First-principles data

orthorhombic TaWMo2P4 [Pmm2], under biaxial strain of -1.6% in the (001) plane / r²SCAN / density of states within about 0.2 eV of the Fermi level 0.356 states/eV per atom / energy relative to the unstrained cell 11.68 meV/atom / mean in-plane stress, positive in tension -7.916 GPa
rhombohedral CaGa2P2 [R-3m] / PET-OMat-S (machine-learned potential) / volume 21.5 Å³/atom
Hf2Zr3C5 [R-3m], -0.5% biaxial strain in the (10-10) plane / PBE / calculated band gap 0.00 eV
monoclinic Nb3AsP2 [C2], under biaxial strain of +2.4% in the (100) plane / r²SCAN (remark: doubtful: the k-mesh, or the interpolation on it, may be too coarse) / shortest distance from As to its first shell of neighbours 2.588 Å
cubic GeTiO4 [F-43m], under biaxial strain of -1.5% in the (001) plane / PBE / density 2.224 g/cm³ / mean distance to the nearest neighbour 1.756 Å / shortest distance from Ti to its first shell of neighbours 1.804 Å / longest distance from Ti to its first shell of neighbours 1.804 Å / strain normal to the (001) plane 2.258 %
2H-SiC [P6_3mc], wurtzite-type initial configuration / PBEsol / energy relative to the P3m1 structure 2.08 meV/atom
trigonal HfMoN2 [P-3m1] / SevenNet-l3i5 (machine-learned potential) / bulk modulus 349 GPa
tetragonal Pd3As [I-4], +2% (001) biaxial strain, out-of-plane dimension fixed / PBEsol / density of states within about 0.4 eV of the Fermi level 0.447 states/eV per atom / energy relative to the unstrained cell 12.84 meV/atom / mean in-plane stress, positive in tension 6.551 GPa
Ga5AlN6 [Pm] / HSE06@PBE / calculated smallest direct gap 3.376 eV
trigonal Tl2LiInCl6 [P-3m1], uniaxially strained by +2% along [0001] / HSE06@PBE / calculated smallest direct gap 4.919 eV
tetragonal CoAlCu2 [P4mm] / MACE-MPA-0 (machine-learned potential) / shear modulus (Hill average) 52.29 GPa / Young's modulus (Hill average) 140.8 GPa / elastic constant C11 166.7 GPa / elastic constant C12 147.3 GPa / elastic constant C13 135.1 GPa / elastic constant C33 207.4 GPa
β-Ge3N4 [P6_3/m] / r²SCAN / mean electron effective mass 0.25 m_e
tetragonal K2TaNbO6 [P4/mmm], +2% (001) biaxial strain, out-of-plane dimension fixed / PBE / energy relative to the unstrained cell 14.28 meV/atom / mean in-plane stress, positive in tension 8.311 GPa
orthorhombic CdPbS2 [Pmmn], using the MgPbS2 cell parameters / LDA / calculated band gap 0.37 eV
delta′-NbN [P63/mmc] / PBEsol / bulk modulus 343 GPa; vs measured: NbN (hexagonal epsilon-NbN, P63/mmc): bulk modulus 373.3 GPa (ceramic, 300 K, ultrasonic interferometry)
LaAg2 [Imma], +3% biaxial strain in the (010) plane / r²SCAN / density of states within about 0.2 eV of the Fermi level 0.867 states/eV per atom / energy relative to the unstrained cell 13.45 meV/atom / mean in-plane stress, positive in tension 2.926 GPa
tetragonal SnF4 [I4/mmm], under biaxial strain of +0.8% in the (001) plane / rev-vdW-DF2 / mean electron effective mass 0.59 m_e
trigonal WMoS3Se [P3m1], +2% (0001) biaxial strain, out-of-plane dimension fixed / GFN1-xTB (tight binding) / mean electron effective mass 0.89 m_e
orthorhombic BaPbZr2O6 [Pmm2], uniaxially strained by -0.8% along [001] / LAK (remark: doubtful) / hole mass (harmonic mean over directions) 1.711 m_e
monoclinic AgPd2FeO4 [C2/m], under biaxial strain of -3% in the (001) plane / PBE / density of states within about 0.2 eV of the Fermi level 0.572 states/eV per atom / spin polarisation near the Fermi level -20.14 % / largest spin moment on one atom 1.779 μB
rhombohedral KNa4AgSb2 [R-3m] / PBEsol / volume 29.0 Å³/atom
orthorhombic SrPbSbI [Pmm2], using the SrPbAsI cell parameters / HSE06 / calculated band gap 0.83 eV
trigonal LaBiAl2O6 [P-3m1] / MACE-MPA-0+D3(BJ) (machine-learned potential) / formation energy -2.73 eV/atom
monoclinic SnGeSi10 [Cm], -3% (100) biaxial strain, out-of-plane dimension fixed / r²SCAN / mean distance to the nearest neighbour 2.321 Å / shortest distance from Sn to its first shell of neighbours 2.495 Å / longest distance from Sn to its first shell of neighbours 2.512 Å
beta-MnO2, under biaxial strain of -1.5% in the (001) plane / r²SCAN / largest spin moment on one atom 2.361 μB; vs measured: unstrained MnO2 (P42/mnm): ordered moment 2.34 μB (for Mn)
PrY7MnIn3 [P63mc] / PBE / lattice constant a 10.51 Å / lattice constant c 7.088 Å
trigonal MgZnAsF [P3m1], at 6 GPa / SevenNet-0 (machine-learned potential) / lowest optical phonon at the zone centre (negative if imaginary) -76.75 cm⁻¹
tetragonal EuPdAgAs2 [P4/nmm] / WC / largest spin moment on one atom 6.704 μB
Sn3Pb2Si [Cm], on the lattice of Sn3Ge2Si / PBEsol / density of states within about 0.2 eV of the Fermi level 0.531 states/eV per atom
rhombohedral Mg2SSe [R-3m] / PBE+D3(BJ) / calculated smallest direct gap 2.509 eV
orthorhombic GeSiO4 [Fmmm] / PBE (remark: doubtful) / hole mass (harmonic mean over directions) 1.687 m_e
rhombohedral WSSe [R3m] / PBE+D3(BJ) / density 8.840 g/cm³ / mean distance to the nearest neighbour 2.451 Å / lattice constant a 3.218 Å / lattice constant c 18.53 Å / mean distance from the W site to its 6 nearest neighbours 2.471 Å